* ordered InP<sub>0.5</sub>As<sub>0.5</sub> in P3m1, neutral missing arsenic atom (site 3 of 4), 48 atoms per supercell: LDA (remark: doubtful: the moment doesn't fit the electron count, so bands are partly filled on this k-mesh) net spin magnetic moment per cell 0.668 μB, maximum spin magnetic moment on a single atom 0.120 μB
* Pd<sub>8</sub>Sc<sub>2</sub>Te in P4/mmm, substitutional tantalum impurity at the scandium site, 1-in-6 replacement: r²SCAN lattice parameter a 4.006 Å, c 11.45 Å, average distance from the impurity site to the 12 nearest atoms 2.775 Å, relative change in mean atomic volume -0.137 %
* KH3O2 in P21/c, neutral H vacancy (site 1 of 3), 24-atom cell: RS-DDH theoretical max. energy gap near E<sub>F</sub> 5.750 eV, theoretical E<sub>LUMO</sub> − E<sub>HOMO</sub> 5.750 eV, net spin magnetic moment per cell 1 μB, maximum spin magnetic moment on a single atom 0.308 μB
* Pd<sub>8</sub>MnV<sub>2</sub> in C2/m: r²SCAN total magnetic moment per atom 0.75 μB per atom
* ordered In<sub>0.125</sub>Ga<sub>0.75</sub>Al<sub>0.125</sub>N in P-4m2: HSE06 theoretical max. energy gap near E<sub>F</sub> 2.754 eV, theoretical E<sub>LUMO</sub> − E<sub>HOMO</sub> 2.754 eV
* rocksalt hafnium nitride, substitutional zirconium impurity at the hafnium site, 1-in-27 replacement: rev-vdW-DF2 D(E) averaged from about 0.4 eV below to about 0.4 eV above E<sub>F</sub> 0.284 states/eV per atom
* Pd<sub>8</sub>Nb, (100)-oriented slab, ~8 Å thick ({110} of the parent cubic lattice): PBEsol lattice parameter a 3.901 Å, cell parameter along the b axis 8.239 Å, mean nearest-neighbour (NN) spacing 2.678 Å, thickness t measured between outermost atomic centres 6.785 Å
* MgZnO2 in Pmma, (100) surface, 10.6 Å film: HSE06 theoretical E<sub>g</sub> 3.95 eV; vs observed: MgZnO2 (alloy, P63mc): band gap 4.5 eV (film)
* TaHfC<sub>2</sub> in P4/nmm, (110) surface plane, 11.3-Å-thick slab: PBEsol E<sub>surf</sub> 1.79 J m⁻²
* ordered Ga<sub>0.5</sub>Al<sub>0.5</sub>Sb in Pca2<sub>1</sub>, (100) surface plane, 15.0-Å-thick slab: HSEsol theoretical minimum direct band gap 0.759 eV
* Cr<sub>5</sub>Te<sub>4</sub>Se<sub>4</sub> in C2/m: PBEsol+DMFT largest persistent d-electron local moment in the paramagnet 3.240 μB, largest equal-time local magnetic moment of any d shell 3.477 μB
* Cu<sub>2</sub>LiNa<sub>2</sub>FrP<sub>2</sub> in C2/m: HSE06 (remark: doubtful: the cell and its end members may not have kept one structure) enthalpy of mixing ΔH<sub>mix</sub> from the R-3m end members FrNa<sub>2</sub>Cu<sub>3</sub>P<sub>2</sub> and FrNa<sub>2</sub>Li<sub>3</sub>P<sub>2</sub> -20.30 meV/atom
* cupric oxide in I4/m, substitutional silver impurity at the copper site, 1-in-16 replacement: r²SCAN c 3.861 Å, average distance from the impurity site to the 4 nearest atoms 2.355 Å, relative change in mean atomic volume 1.049 %
* Sm2O3 in P-3m1, (0001) surface, 5.8 Å film: PBEsol workfunction 4.69 eV; vs observed: Sm2O3 (phase not stated): work function 2.8 eV (thermionic)
* tritin tetroxide in P2<sub>1</sub>/c, substitutional gold impurity at the tin site (3-fold site), 1-in-12 replacement: rev-vdW-DF2 (remark: doubtful: it includes the strain energy of another functional's geometry) substitution energy E<sub>sub</sub> 4.36 eV
* copper(I) tetracyanoborate in P-43m: B1WC photon energy at which the absorption coefficient reaches 10 μm⁻¹ 4.757 eV, optical reflectivity at a wavelength of 589 nm 8.093 %, index of refraction at 589 nm 1.795, k at 589 nm 0.000, index of refraction at 193 nm 0.286, k at 193 nm 0.500